At the PBEsol level, BaGa5 (space group P6/mmm) (remark: without LO-TO splitting) shows a highest-frequency Γ mode without LO–TO splitting of 172 cm^-1.

At the WC level, trigonal TiPtSe2Te2 (space group P-3m1, no. 164) shows a net spin moment of 0.05 Bohr magnetons per atom.

According to PBE, tetragonal Y2Ti2O3S3 (space group P-4m2, no. 115) (at 5 gigapascals) has a near-Fermi-level density of states (DOS, window half-width ≈ 0.2 eV) of 0.497 states/eV per atom, a spin polarization near the Fermi level of -12.59 % and a largest single-site spin moment (m_max) of 0.245 μ_B.

According to r2SCAN, orthorhombic ordered InP0.5As0.5 (space group Pmn21, no. 31) (under +2.25% shear between [010] and [001]) has a strain-induced change in total energy of 1.105 meV/atom and a shear stress of 0.581 GPa.

At the RPBE+D3 level, cuprite dicopper oxide shows a Poisson's ratio (Voigt–Reuss–Hill average) of 0.474, a longitudinal sound velocity v_l (polycrystalline) of 4.275 km s⁻¹, an aggregate shear-wave velocity V_S of 0.952 km s⁻¹ and a Debye temperature from elastic wave velocities of 135.8 K. In experiments on it, the Poisson's ratio is 0.454 (single crystal, ultrasonic), the longitudinal speed of sound is 4.5 km/s (single crystal) and the Debye temperature is 188 K (cuprite, 298 K).

According to PBEsol, rhombohedral InAlO3 (space group R3m, no. 160) (remark: doubtful) has a hole eff. mass (directional harmonic avg.) of 1.512 m_0.

According to PBE, monoclinic MnGaSe2I (space group P2/m, no. 10) (remark: not the ground state) has a near-Fermi-level density of states (DOS, window half-width ≈ 0.2 eV) of 0.292 states/eV per atom, a spin polarization near the Fermi level of 13.70 % and a largest single-site spin moment (m_max) of 4.086 μ_B.

According to r2SCAN, trigonal ordered W0.25Mo0.75N (space group P-3m1, no. 164) (-0.75% [0001] uniaxial strain) has a ⟨ε_⊥⟩ of 0.193 %.

According to PBEsol, tetragonal Sr3CuFe2O6 (space group P4/mmm, no. 123) (+1.6% biaxial strain parallel to (001), zero out-of-plane strain) has an avg. NN distance r_NN of 2.114 Å, a min. O–1NN distance of 1.958 Å and a maximum distance from O to its first-shell neighbors of 1.960 Å.

According to PBEsol, tetragonal GaPO4 (gallium orthophosphate) (space group I-4, no. 82) (remark: without LO-TO splitting) has a highest-frequency Γ mode without LO–TO splitting of 1036 cm^-1.

At the SCAN level, hexagonal CuIr (space group P-6m2, no. 187) shows a mean carrier speed at the Fermi energy of 3.228 10⁵ m/s.

At the PBEsol+D3 level, trigonal Cu2PBr (space group P3m1, no. 156) (remark: doubtful: the k-mesh, or the interpolation on it, may be too coarse) shows a near-Fermi-level density of states (DOS, window half-width ≈ 0.4 eV) of 0.420 states/eV per atom.